DFT results

| Formula | Symmetry | System | measured | Functional | Remark | Phonon-limited resistivity at 300 K [μΩ cm] |
|---|---|---|---|---|---|---|
| Lu4CS2 | Cmmm | - | - | DFT-PBEsol | - | 24.2 |
| barium vanadium phosphide (BaV2P2) | I4/mmm | - | - | DFT-r2SCAN | - | 47.6 |
| intermetallic RhCu7 | Fm-3m | - | - | DFT-r2SCAN | - | 6.3 |
| NbO-type WN | - | - | - | DFT-r2SCAN | - | 19.4 |
| barium lanthanum palladium antimonide (BaLaPd2Sb2) | P-3m1 | - | - | DFT-r2SCAN | - | 26.1 |
| zirconium titanium molybdenum germanide (ZrTi2MoGe2) | P4mm | - | - | DFT-r2SCAN | - | 27.5 |
| Y4SiGeS2 | I-4m2 | - | - | DFT-PBEsol | - | 33.5 |
| intermetallic Nb3In | Cmcm | - | - | DFT-r2SCAN | - | 55.2 |
| hafnium nitride (Hf2N) | Pnnm | - | - | DFT-PBEsol | - | 28.0 |
| intermetallic MgLaCu2 | R-3m | - | - | DFT-PBEsol | - | 23.9 |
| intermetallic Ti2WAl9 | Fmmm | - | - | DFT-r2SCAN | - | 25.7 |
| intermetallic W3Cu2Al3 | P3m1 | - | - | DFT-r2SCAN | - | 81.6 |
| W2IrNi | Pmmm | on the lattice of W2IrPt | - | DFT-r2SCAN | - | 23.9 |
| SrLaCu2P2 | P-3m1 | - | - | DFT-PBEsol | - | 47.8 |
| orthorhombic OsB2 | Pmmn | - | resistivity 36 μΩ cm (orthorhombic, ceramic, 300 K, four-probe ac resistivity) | DFT-r2SCAN | - | 25.6 |
| intermetallic Ta2IrAl3 | P6_3/mmc | - | - | DFT-r2SCAN | - | 45.3 |
| intermetallic HfCoAl5 | P4/mmm | - | - | DFT-r2SCAN | - | 10.2 |
| ScGeSb | P4/nmm | - | - | DFT-r2SCAN | - | 33.1 |
| intermetallic MgCd2Sn | P4/mmm | cell parameters taken from MgAg2Sn | - | DFT-r2SCAN | - | 5.1 |
| yttrium gold oxide (Y2AuO2) | I4/mmm | - | - | DFT-PBEsol | - | 19.8 |
| La3As2S | P-3m1 | - | - | DFT-PBEsol | - | 25.1 |
| intermetallic Mo4Pt3Rh | Cmm2 | - | - | DFT-PBEsol | - | 13.5 |
| TiZn2 | P-62m | - | - | DFT-r2SCAN | doubtful | 45.9 |
| intermetallic IrRh3 | P-6m2 | - | - | DFT-r2SCAN | - | 10.7 |